Crystal	Symmetry	Case	Functional	Remark	Result	lab value
La₇Rh₃	P6₃mc	-	DFT (PBE)	-	formation energy -0.5 eV/atom	-
Fe6PtNi	P4/mmm	-	EAM (force field)	doubtful: it relaxed to a cell whose proportions differ from the given one's by over 8%	bulk modulus 193 GPa	-
tetragonal Nb₄N₃	-	4 GPa	r2SCAN meta-GGA	-	volume 12 Å³/atom	-
VHf₃S₄Se₄	P3̄m1	-	DFT (PBE)	doubtful: it includes the strain energy of another functional's geometry	formation energy -1.3 eV/atom	-
VNbN	P3m1	-	DFT (PBEsol)	-	density 7.341 g/cm³; mean distance to the nearest neighbour 2.045 Å; lattice constant a 2.991 Å; lattice constant c 4.609 Å; mean distance from the V site to its 3 nearest neighbours 1.994 Å	-
AlGe₂TaO₆	Fm3̄m	5 GPa	HSE06@PBE	-	calculated band gap 3.2 eV	-
Zn₅HgS₆	P3m1	-	DFT (PBEsol)	-	hole mass (harmonic mean over directions) 0.510 m_e	-
TiV4CuBi2	I4/mcm	-	DFT (PBE)	-	largest spin moment on one atom 1.130 μB	-
PdCuSn₂	P3̄m1	-	DFT (PBEsol)	-	formation energy -0.3 eV/atom	-
Ga₂Al₂P₃As	Pm	(100) biaxial strain, ε = +2.4%	DFT-LDA	-	hole mass (harmonic mean over directions) 0.222 m_e	-
EuPtCl₄	Pbcn	-	PBE+U	-	formation energy -1.8 eV/atom	-
Mo₂N	R3̄m	-	DFT (PBEsol)	-	volume 12 Å³/atom	Mo2N (I41/amd): volume = 11.76 Å³/atom (diffraction)
SrPbTi2O6	P4mm	-	DFT (PBE)	-	hole mass (harmonic mean over directions) 0.506 m_e	-
ZrAu₂	I4/mmm	-	PET-OMat-S (machine-learned potential)	-	formation energy -0.6 eV/atom	-
CsCl-type ScRu	-	-	r2SCAN meta-GGA	-	density 7.404 g/cm³; mean distance to the nearest neighbour 2.771 Å; lattice constant a 3.199 Å; mean distance from the Sc site to its 8 nearest neighbours 2.771 Å	density = 7.4 g/cm³ (B2), a = 3.203 Å (CsCl type)
GeSi₂	Imm2	(001) biaxial strain, ε = +1.6%	HSE06@PBE	-	calculated smallest direct gap 1.601 eV	-